crystal	symmetry	system	functional	remark	result	observed
trigonal S1 Te1(11-20) surface	P3$_{2}$21	-	r2SCAN+rVV10	-	surface energy 0.23 J/m²	-
tetragonal Cr1 F4 Sr1	I4/mcm	-	r2SCAN+rVV10	-	cell volume per atom 14.4 Å^3/atom	volume = 14.64 Å³/atom (diffraction)
cubic Hf1 Pt7	Fm-3m	-	r2SCAN	-	theoretical density 20.39 g/cm³; formation energy ΔE$_{cp}$ relative to the most competing phases 81 meV/atom; cohesive energy 6.30 eV atom⁻¹; electronic density of states at the Fermi level N(E$_{F}$) 1.09 per eV per atom	-
orthorhombic Ga1 K2 O5 Rb1	Cmc2$_{1}$	-	r2SCAN	-	modulus of elasticity in shear 21 GPa; Young's modulus E 55 GPa	-
trigonal Be1 Ca7 Mn8 O48 Te8(10-11) surface	P3	-	r2SCAN+U	may be polar	surface energy 1.09 J/m²	-
cubic Ge4 Ir1 Pt3 Ti4	P-43m	-	r2SCAN	-	mean surface energy of the equilibrium morphology 1.85 J/m²; area fraction of the dominant facet family in the Wulff shape 57 %; Wulff shape flatness 1; Wulff shape elongation 1; equilibrium crystal shape (ECS) sphericity Ψ 0.95; ΔE$_{f}$ (5 nm particle) -0.662 eV atom⁻¹	-
1T-Sc$_{2}$CCl$_{2}$	-	-	r2SCAN	-	theoretical density 3.06 g/cm³; formation energy ΔE$_{cp}$ relative to the most competing phases -60 meV/atom; cohesive energy 5.48 eV atom⁻¹	-
orthorhombic Ba2 I1 O4 P1	Pbcm	-	r2SCAN+rVV10	-	cell volume per atom 19.7 Å^3/atom	-
TlHo2(AsO4)3	C2/c	-	r2SCAN+rVV10	-	DOS effective mass of electrons m$_{de}$ 0.46 m₀; hole DOS mass 11.38 m₀; smallest splitting between the lowest and next conduction bands near the conduction band minimum 0.70 eV; effective electron mass m$_{n}$* in the direction of lowest mass 0.41 m₀; effective electron mass m$_{n}$* in the direction of largest mass 0.52 m₀; abs(E$_{c}$↑ − E$_{c}$↓) 0.00 eV	-
tetragonal B1 La1 Li1 Pd6(201) surface	P4/nmm	-	r2SCAN	-	electron work function 3.93 eV	-
triclinic Bi7 I1 La7 Nd1 O32	P1	-	r2SCAN	-	heat of formation -2.10 eV atom⁻¹	-
orthorhombic B4 Ge1 O7	Pmn2$_{1}$	-	HSE06	-	total magnetic moment per atom 0.00 Bohr magnetons per atom	-
orthorhombic Ag4 La3 Sn4	Immm	neutral La vacancy defect	r2SCAN	-	change in total supercell magnetisation on introducing a vacancy 0.00 μB	-
CuIn3Se5	P1	neutral Cu vacancy, Cu-rich	r2SCAN+rVV10	-	ΔE$_{f}$ 0.84 eV	-
LuCu3O6	C2/m	-	r2SCAN+U+rVV10	-	cell volume per atom 11.0 Å^3/atom	-
trigonal Ge1 O6 Ti2	P321	-	r2SCAN	-	heat of formation -2.79 eV atom⁻¹	-